Computed values

Within r2SCAN, Ni4PtFe5 (P4/mmm) is found to have a density of states within about 0.2 eV of the Fermi energy of 0.654 states/eV per atom, a degree of spin polarisation around E_F of -55.18 % and a maximum local spin moment of 3.050 Bohr magnetons.

AlZr3HfInN2 (P3m1) was studied in PBEsol, where its calculated VBM–CBM gap equals 0.00 eV.

ScB6N7 (Fmm2) (keeping the AlB6N7 lattice) was studied in r²SCAN+D3(BJ), where its hole effective mass m_h* harmonically averaged over directions equals 1.302 m_e.

SnGeN2 (Ima2) was studied in PBE0@PBE, where its calculated VBM–CBM gap equals 1.93 eV.

Within r²SCAN+D3(BJ), PtZrSe4 (P2/m) is found to have a cell length a of 6.062 angstrom, a b lattice parameter of 3.758 angstrom, a lattice parameter c of 6.161 angstrom, a ρ of 7.129 g/cm³, a mean nearest-neighbour (NN) spacing of 2.574 angstrom and an interaxial angle β in the conventional cell of 92.16 degrees.

Within PBEsol, rock-salt ScN (Fm-3m) (remark: doubtful) is found to have a V/N of 11.1 Å3/atom. Experiment gives it a volume of 11.46 Å³/atom (diffraction).

tin tetrabromide (P2_1/c) was studied in LAK, where its calculated VBM–CBM gap equals 3.23 eV.

VGeSi (Fdd2) (+1.5% strain along [100], no Poisson relaxation) was studied in r2SCAN, where its density of states within about 0.2 eV of the Fermi energy equals 0.561 states/eV per atom, its energy difference ΔE with respect to the unstrained lattice equals 3.078 meV/atom and its uniaxial normal stress (compression negative) equals 4.867 GPa.

AlMnLa2O6 (P4/mmm) (pressurized to 5 GPa) was studied in PBE, where its maximum local spin moment equals 3.158 Bohr magnetons.

Within PBE+D3(BJ), Be4TeSe7 (F-43m) (remark: doubtful) is found to have a density of states within about 0.4 eV of the Fermi energy of 0.556 states/eV per atom.

Within LDA, cubic NbSrO3 is found to have a V/N of 12.8 Å3/atom. In the lab, NbSrO3 (Pnma) shows a volume of 13.07 Å³/atom (diffraction).

Within PBE+U, GaCrMg2O5 (P6_3/mmc) is found to have a V/N of 11.3 Å3/atom.